First-principles data

We ran rigid-ion Morse (force field) on alpha-Fe₂O₃ and found that its average volume per atom is 9.5 Å3/atom. In experiments on Fe2O3 (R-3c), the volume is 10.06 Å³/atom (diffraction).
We ran GGA-PBEsol on Nb substituting for Hf in HfZr3C4 (Pm-3m) (1 in 4) and found that its density of states within about 0.4 eV of the Fermi energy is 0.170 states/eV per atom.
When W₂NbSi₆ (001) (#69) (6.8 Å slab) is calculated with GGA-PBE (remark: doubtful: it includes the strain energy of another functional's geometry), the γ_surf is 2.30 J/m2.
We ran PET-OMat-S (machine-learned potential) on SnGeSiC (#31) and found that its average volume per atom is 17.6 Å3/atom.
When the Ni_Zn defect in Al₂Zn (#164) (-3% biaxial strain in the (0001) plane (cubic {111}), 1 in 9 substituted) is calculated with GGA-PBE, the lattice parameter a is 2.741 angstrom, the unit cell dimension c is 7.053 angstrom, the average of the 12 shortest interatomic distances from the doping site is 2.722 angstrom and the volumetric strain based on volume per atom is -1.647 %.
We ran GGA-PBEsol on the Vac_Al× defect (next to 9 Al and 3 Cd) in Al₄Cd (#166) (35 atoms/cell) (remark: doubtful) and found that its density of states within about 0.4 eV of the Fermi energy is 0.380 states/eV per atom.
When the P_C defect (site 6 of 8) in TiSiC₂ (#156) (sublattice concentration 1/24) is calculated with HSE, the calculated maximum gap around the Fermi energy is 1.084 eV, the calculated E_LUMO − E_HOMO is 0.035 eV, the net spin magnetisation per cell is 1 Bohr magnetons and the highest spin magnetic moment among all atomic sites is 0.240 Bohr magnetons.
When YCdO₂Br (#11) is calculated with MACE-MPA-0 (machine-learned potential), the E_form is -2.26 eV atom⁻¹.
When Al substituting for Si (4-fold site) in ThRhSi3 (I4mm) (1 in 15) is calculated with GGA-PBEsol, the substitution energy is 0.03 eV.
We ran GGA-PBE on NiCoSi₂ (001) (#4) (8.9 Å slab) and found that its mean nearest-neighbour distance is 2.313 angstrom, its geometric slab thickness excluding atomic radii is 7.435 angstrom and its closest atom–atom distance is 2.289 angstrom.
When W3MoS4Te2Se2 (Pm) is calculated with r²SCAN, the calculated VBM–CBM gap is 0.79 eV.
When the Vac_Ta× defect in Mo₃Ta (#166) (32-atom supercell, Ta-rich conditions) is calculated with r²SCAN (remark: doubtful: it includes the strain energy of another functional's geometry), the energy of formation is 3.87 eV.
When the Ga_Sn defect in SnMgO₃ (#155) (dopant: Ga, 25%) is calculated with GGA-PBEsol, the lattice parameter a is 5.209 angstrom, the unit cell dimension c is 14.09 angstrom, the average of the 6 shortest interatomic distances from the doping site is 2.029 angstrom and the volumetric strain based on volume per atom is -2.434 %.
We ran SevenNet-l3i5 (machine-learned potential) on TeO₃ (100) (#62) (10.6 Å slab) and found that its γ_surf is 0.95 J/m2.
When the (110) surface of Rb4HCl3 (P4/mmm) (16.2 Å film) is calculated with PBE+D3 (remark: doubtful: it includes the strain energy of another functional's geometry), the γ_surf is 0.18 J/m2.
When the Vac_P× defect (site 4 of 4) in Al₃GaIn₂P₆ (#8) (relative to the pure elements, supercell of 36 atoms) is calculated with PET-OMat-S (machine-learned potential), the energy of formation is 2.41 eV.
We ran GGA-PBE on In₃AsSb₂ (100) (#44) (4.6 Å slab) and found that its γ_surf is 0.30 J/m2.
When the Vac_Ni× defect (site 2 of 2) in Ni₃CoSi₈ (#65) (relative to the pure elements, supercell of 24 atoms) is calculated with WC (remark: doubtful: it includes the strain energy of another functional's geometry), the energy of formation is 2.67 eV.
When Ta₂N (#141) is calculated with GGA-PBEsol, the lattice parameter a is 4.372 angstrom, the unit cell dimension c is 8.130 angstrom, the volumetric mass density is 16.07 g/cm3, the mean nearest-neighbour distance is 2.143 angstrom and the closest atom–atom distance is 2.143 angstrom. Experiment gives Ta2N (hexagonal L'3, P63/mmc) a density of 15.86 g/cm³ (X-ray density).
When zinc-blende InAs (#216) is calculated with PBE+D3(BJ) (remark: doubtful), the longitudinal wave velocity of the polycrystalline aggregate is 3.573 km/s, the transverse sound velocity vt of the polycrystalline aggregate is 1.494 km/s and the Debye characteristic temperature from elastic data is 164.6 K. In experiments on InAs (F-43m), the longitudinal speed of sound is 4.2 km/s, the transverse speed of sound is 2.35 km/s and the Debye temperature is 249 K (sphalerite, 0 K).
We ran r²SCAN on VNb₄Ta₃C₆N₂ (#8) and found that its E_form is -0.52 eV atom⁻¹.
When Zn₂Al₂InScO₈ (#6) is calculated with WC, the ΔE_mix vs. R3m InAlZnO₄ and R3m ScAlZnO₄ is 13.24 meV per atom.
We ran DFT-LDA on NbTaTi₂Si₈ (#6) (remark: doubtful: it includes the strain energy of another functional's geometry) and found that its ΔE_mix vs. P21/m TiNbSi₄ and P21/m TiTaSi₄ is -0.377 meV per atom.
We ran HSE06@PBE on the Cᵢ× defect in PdK₂C₂ (#164) (30 atoms/cell) (remark: doubtful) and found that its calculated maximum gap around the Fermi energy is 0.897 eV. Experimentally, PdK2C2 (P-3m1) has an optical gap of 2.55 eV (at the absorption edge's inflection point, at an unstated temperature, by diffuse reflectance, on a powder).